Simulation summary

At the DFT (r2SCAN) level, GaInSrSe4 (I222) shows a mean atomic volume of 28 Å3/atom.
At the optB88-vdW level, SnCdN2 (I-42d) shows a mean atomic volume of 16 Å3/atom.
According to DFT (r2SCAN), GaAu2Y3 (P4/mmm) has a mean atomic volume of 23 Å3/atom.
According to hybrid DFT (HSE06), GaAuMgSr (R3m) has a mean atomic volume of 26 Å3/atom.
According to DFT (r2SCAN), SnCdRhRu (F-43m) has a mean atomic volume of 16 Å3/atom.
According to HISS, SnCdLi2TeSe3 (Cm) has a mean atomic volume of 27 Å3/atom.
At the DFT (LDA) level, Rh2Sc3Mg3 (P-62m) shows a mean atomic volume of 19 Å3/atom.
At the hybrid DFT (HSE06) level, Hg2CdMgSe4 (I-42m) shows a mean atomic volume of 29 Å3/atom.
At the DFT (r2SCAN) level, Nb2Mo3 (R-3m) (at 6 GPa) shows a mean atomic volume of 16 Å3/atom.
According to PET-OMat-S+D3(BJ) (machine-learned potential), Cd7Se5Te2 (R3m) has a mean atomic volume of 30 Å3/atom.
According to optPBE-vdW, RuNbV2 (P4/mmm) has a mean atomic volume of 15 Å3/atom.
At the r²SCAN+rVV10 level, NiCoMo2Ti8 (I4/mmm) shows a mean atomic volume of 15 Å3/atom.
As measured, unstrained TaS2 (Fmm2) has a volume of 35.06 Å³/atom (diffraction). At the r²SCAN+D3(BJ) level, TaS2 (R-3m) (biaxially strained by -0.8% in the (0001) plane) shows a mean atomic volume of 19 Å3/atom.
At the DFT-PBEsol level, MoW2Ta3 (P3m1) shows a mean atomic volume of 16 Å3/atom.
According to DFT (LDA), Nb3Co (Pm-3n) has a mean atomic volume of 15 Å3/atom.
According to DFT-PBEsol, Ti5TaC4Si2 (P3m1) has a mean atomic volume of 12 Å3/atom.
At the DFT (r2SCAN) level, AlGa2InAs4 (I-4) shows a mean atomic volume of 24 Å3/atom.
At the DFT-PBEsol level, Ti3Pd5 (P4/mmm) (-0.8% biaxial strain in the (110) plane) shows a mean atomic volume of 15 Å3/atom.
According to GFN1-xTB (tight binding), MoTiSSe3 (P3m1) (biaxially strained by +1.6% in the (0001) plane) (remark: doubtful: it relaxed to a cell whose proportions differ from the given one's by over 8%) has a mean atomic volume of 20 Å3/atom.
According to hybrid DFT (HSE06), GeSi5 (P3m1) (under an applied pressure of 0.5 GPa) has a mean atomic volume of 20 Å3/atom.
According to DFT-PBEsol, HfTe (I41md) has a mean atomic volume of 23 Å3/atom.
Experimentally, TaTe4 (P4cc) has a volume of 28.89 Å³/atom (diffraction). According to PET-OMAD-S (machine-learned potential), TaTe4 (P4/mcc) has a mean atomic volume of 29 Å3/atom.
Experimentally, OsC4O4 (P21/c) has a volume of 15.84 Å³/atom (diffraction). According to r²SCAN+rVV10, OsC4O4 (Ibam) has a mean atomic volume of 15 Å3/atom.
At the MACE-MPA-0 (machine-learned potential) level, Cu6NiPt (P4/mmm) shows a mean atomic volume of 12 Å3/atom.
According to r²SCAN+rVV10, InAg5O4 (P2/m) has a mean atomic volume of 14 Å3/atom.
Experimentally, unstrained Nb3In (Pm-3n) has a volume of 18.64 Å³/atom (diffraction). According to DFT (r2SCAN), Nb3In (Pm-3n) (-1% biaxial strain in the (110) plane) has a mean atomic volume of 19 Å3/atom.
According to PET-OMAD-S (machine-learned potential), TaSrP2O8 (C2/m) (biaxially strained by -2% in the (001) plane) has a mean atomic volume of 13 Å3/atom.
According to SevenNet-0 (machine-learned potential), TaTiCN (R3m) has a mean atomic volume of 11 Å3/atom.
At the EAM (force field) level, AlCuTi (Imma) shows a mean atomic volume of 15 Å3/atom.
According to r²SCAN+rVV10, SnBr2 (C2/m) (+0.75% [100] uniaxial strain) has a mean atomic volume of 31 Å3/atom.
At the hybrid DFT (HSE06) level, Ca2H2O2ClBr (P3m1) shows a mean atomic volume of 17 Å3/atom.
At the DFT (r2SCAN) level, Al3Ru2Ta (P4mm) shows a mean atomic volume of 14 Å3/atom.